Simulation summary

tetragonal As1 B2 Sb1 in P-4m2; r2SCAN; volume: 15.9 Å³/atom
rhombohedral cesium hexafluoroaurate(V) in R-3m, under biaxial strain of -1% in the (0001) plane; PBE0-1/3+SOC; volume: 19.3 Å³/atom
K3F2Br in Immm; PBEsol; volume: 24.8 Å³/atom
CaAgAs in F-43m; r2SCAN-L; volume: 23.4 Å³/atom; vs lab value: CaAgAs (P-62m): volume 21.32 Å³/atom (diffraction)
trigonal Ag1 Al2 Au2 Mg1 in P-3m1; r2SCAN; volume: 16.8 Å³/atom
CuAl2-type AgIn2, under biaxial strain of -1.5% in the (110) plane; PBEsol; volume: 21.6 Å³/atom; vs lab value: unstrained AgIn2 (I4/mcm): volume 22.17 Å³/atom (diffraction)
cubic cadmium monoxide in Pm-3m; r2SCAN+D3(BJ); volume: 12.0 Å³/atom; vs lab value: CdO (Fm-3m): volume 12.94 Å³/atom (diffraction)
rhombohedral Cd2 Hg2 Se5 Zn1 in R3m; LDA; volume: 26.7 Å³/atom
MgCdS2 in P-4m2, -2.4% biaxial strain in the (001) plane; PBEsol+D3(BJ); volume: 23.0 Å³/atom
trigonal Cu2 Ni1 in P-3m1; SevenNet-l3i5 (machine-learned potential); volume: 11.3 Å³/atom
rhombohedral ordered Cs0.5Rb0.5Br in R-3m, at p = 3 GPa; AM05; volume: 38.7 Å³/atom
Na3VO4 in I-42m; PET-MAD-S 1.6 (machine-learned potential); volume: 14.7 Å³/atom
Y3Au3Ag3Al2Ga in Imm2; PBEsol; volume: 19.1 Å³/atom
tetragonal Rh2 Ti1 Y1 in P4/mmm; r2SCAN; volume: 17.2 Å³/atom
rhombohedral As1 O6 P1 Sc2 in R3m; MS-B86bl; volume: 15.0 Å³/atom
orthorhombic Cu2 O1 S1 in Fmmm; r2SCAN; volume: 14.2 Å³/atom
tetragonal Ni1 Sn4 in I4/mmm, under biaxial strain of +2.4% in the (001) plane; MACE-MPA-0 (machine-learned potential); volume: 25.2 Å³/atom
trigonal Au7 Cu1 Pd1 in P312; HSE06; volume: 16.7 Å³/atom
Rb2AgSb in Cmcm; MACE-MPA-0 (machine-learned potential); volume: 39.0 Å³/atom
tetragonal Ru1 Si1 V1 in I4mm; PBEsol; volume: 12.5 Å³/atom
cubic B1 In3 N4 in P-43m, at p = 3 GPa; PET-OMat-S (machine-learned potential); volume: 12.6 Å³/atom
L12 Au3Cu, under biaxial strain of +1% in the (110) plane; PBEsol; volume: 15.8 Å³/atom; vs lab value: unstrained Au3Cu (Pm-3m): volume 17.07 Å³/atom (diffraction)
monoclinic Al1 In2 N6 Sc3 in P2/m; LDA; volume: 10.9 Å³/atom
In2Al3As5 in I-4m2, at 4 GPa; PBEsol; volume: 23.5 Å³/atom
cubic barium difluoride in Fm-3m; PET-MAD-S 1.6+D3(BJ) (machine-learned potential); volume: 19.6 Å³/atom; vs lab value: volume 19.86 Å³/atom (diffraction)
SnI3 in C2/m; LDA; volume: 43.9 Å³/atom
cuprite (red copper oxide); SCAN+rVV10; volume: 12.7 Å³/atom; vs lab value: volume 12.97 Å³/atom (diffraction)
orthorhombic Ba2 Pd1 Sr3 in Immm, under biaxial strain of -1.6% in the (001) plane; MS0; volume: 50.8 Å³/atom
cubic Mn1 O6 S1 Sr2 in Fm-3m; HSE06 (remark: not the ground state); volume: 11.1 Å³/atom
tetragonal Cu2 Mg3 Pt1 in P4/mmm; PBEsol; volume: 15.2 Å³/atom
TlVTe3 in C2221; r2SCAN; volume: 30.4 Å³/atom
tetragonal Al1 Mo1 Ti2 in P4/mmm; PET-OMAD-S (machine-learned potential); volume: 15.7 Å³/atom